With MACE-MPA-0 (machine-learned potential), we obtain for PtNi4Si3 (R3) a mean atomic volume of 12.1 Å³ per atom.
With PBE, we obtain for CdSn2MgO4 (Imm2) a mean atomic volume of 18.2 Å³ per atom.
With rev-vdW-DF2, we obtain for Tl2CaC2 (P-3m1) a mean atomic volume of 18.0 Å³ per atom.
With PET-OMat-S (machine-learned potential), we obtain for CuAu-ordered GaAs0.5P0.5 a mean atomic volume of 22.3 Å³ per atom.
Calculations on infinite-layer FeCaO2 (P4/mmm) with WC yield a mean atomic volume of 11.5 Å³ per atom. As measured, FeCaO2 (P4/mmm) has a volume of 12.69 Å³/atom (diffraction).
Calculations on Al3InP4 (P-43m) (+0.5% biaxial strain in the (001) plane) with PBEsol yield a mean atomic volume of 21.7 Å³ per atom.
Calculations on SnPb3O (Pm-3m) with PBEsol yield a mean atomic volume of 25.0 Å³ per atom.
With PBEsol, we obtain for VMn3Na2O8 (R-3m) (at 4 GPa) a mean atomic volume of 10.4 Å³ per atom.
With PET-OMAD-S (machine-learned potential), we obtain for PbAu2Na2Ge (Cm) a mean atomic volume of 22.3 Å³ per atom.
With PBEsol, we obtain for Bi2Mg2Eu (P-3m1) a mean atomic volume of 30.1 Å³ per atom. As measured, it has a volume of 30.90 Å³/atom (173 K, diffraction).
Calculations on Nb7MoN8 (Pmm2) (+0.8% biaxial strain in the (010) plane) with MACE-MPA-0 (machine-learned potential) yield a mean atomic volume of 11.0 Å³ per atom.
With MACE-MPA-0 (machine-learned potential), we obtain for Ta2ScLaSe8 (Cm) a mean atomic volume of 28.0 Å³ per atom.